Sc10CuAu in I4/mmm by PBEsol (remark: doubtful: two programs disagree under PBEsol) -> total magnetic moment per atom 0.22 μB/atom
EuIrGe<sub>2</sub> in R-3m by r²SCAN -> total magnetic moment per atom 1.69 μB/atom
MnGaO3 in P63/mmc, on the lattice of NiGaO3 by r²SCAN -> total magnetic moment per atom 0.80 μB/atom
FrOsF<sub>6</sub> in R-3m, +2% biaxial strain in the (10-10) plane by r2SCAN+D3(BJ)-ATM -> total magnetic moment per atom 0.38 μB/atom
HfTi<sub>2</sub>Li<sub>3</sub> in P4/mmm by r2SCAN+SOC -> total magnetic moment per atom 0.33 μB/atom
Mn2AlB2 MAB phase in Cmmm, +2% biaxial strain in the (001) plane by HSEsol (remark: doubtful: the run may have ended in a false, metastable or unconverged electronic or spin state) -> total magnetic moment per atom 0.20 μB/atom
SnVGe<sub>2</sub> in Pmc2<sub>1</sub>, on the lattice of SnSiGe2 by MGGAC -> total magnetic moment per atom 0.46 μB/atom
FeZnSn<sub>2</sub>O<sub>6</sub> in R3 by r²SCAN -> total magnetic moment per atom 0.41 μB/atom
Mn2Ge2STe3 in R3m by r²SCAN (remark: not the ground state) -> total magnetic moment per atom 1.25 μB/atom
NiIr<sub>7</sub> in Fm-3m by optB86b-vdW -> total magnetic moment per atom 0.26 μB/atom
EuOH in R-3m, -4.5% biaxial strain in the (0001) plane by HSE06 -> total magnetic moment per atom 2.00 μB/atom
CoMn<sub>3</sub>Ni<sub>4</sub> in P4/mmm by OFR2 (remark: not the ground state) -> total magnetic moment per atom 1.09 μB/atom
ZrTiF<sub>6</sub> in Fm-3m by PBEsol (remark: not the ground state) -> total magnetic moment per atom 0.25 μB/atom
MgVI<sub>4</sub> in R-3m, +3.6% uniaxial strain along [11-20] by LDA -> total magnetic moment per atom 0.50 μB/atom
MnFe5Al3 in Fmm2 by PBEsol+SOC (remark: doubtful) -> total magnetic moment per atom 0.16 μB/atom
MgY<sub>2</sub>Cu in P4mm, on the lattice of MgY2Ag by vdW-DF -> total magnetic moment per atom 0.00 μB/atom
fct CoPt, -1% uniaxial strain along [001] by revTPSS -> total magnetic moment per atom 1.14 μB/atom [experiment: unstrained CoPt (P4/mmm): net moment = 1.2 μB/atom]
tetragonal diiron boride, at 16 GPa by r²SCAN -> total magnetic moment per atom 1.48 μB/atom [experiment: Fe2B (I4/mcm) at ambient pressure: saturation moment per atom = 1.27 μB (0 K, absolute saturation)]
MnPd<sub>2</sub>PtO<sub>6</sub> in Cmmm, -0.75% biaxial strain in the (001) plane by r²SCAN -> total magnetic moment per atom 0.47 μB/atom
antiperovskite tetracobalt nitride, +1.6% biaxial strain in the (001) plane by r²SCAN -> total magnetic moment per atom 1.36 μB/atom
Co<sub>5</sub>Ir in C2/m by LDA (VWN) -> total magnetic moment per atom 1.25 μB/atom
Cu3Au-type PtNi<sub>3</sub> by LDA -> total magnetic moment per atom 0.57 μB/atom [experiment: saturation moment per atom = 0.38 μB (Cu3Au type (L1_2), ordered, annealed, ordered; extrapolated to 0 K)]
Zr4FePd in P4/mmm by PBEsol -> total magnetic moment per atom 0.07 μB/atom
PbVO2H in P4/mmm, on the lattice of BaVO2H by BLYP -> total magnetic moment per atom 0.38 μB/atom